Crystal	Symmetry	Method	Remark	Energy of formation [eV/atom]	measured
YAg2Au2In	Imm2	PBE	doubtful: it includes the strain energy of another functional's geometry	-0.3	-
B1 HfN	-	r2SCAN	-	-1.9	formation enthalpy = -88.2 kcal/mol, or -1.91 eV/atom (B1, 298 K)
GaAs	-	PET-OMat-S (machine-learned potential)	-	-0.3	formation enthalpy = -71 kJ/mol (298 K)
tetragonal SrTiO₃	I4/mcm	r2SCAN	-	-3.5	SrTiO3 (Pm-3m): formation enthalpy = -1671 kJ/mol (298 K, Kubaschewski's thermochemical tables)
monoclinic Ge₂BiSbTe₅	Cm	PET-MAD-S 1.6 (machine-learned potential)	-	-0.1	-
cubic ordered Mn₃Si₀.₇₅Ge₀.₂₅	Pm-3m	MACE-MPA-0 (machine-learned potential)	-	-0.3	-
tetragonal Sr₂Pb₃	P4/mbm	PBEsol	doubtful: it includes the strain energy of another functional's geometry	-0.5	-
hexagonal Ti₆BSi₂	P-62m	PBEsol	-	-0.7	-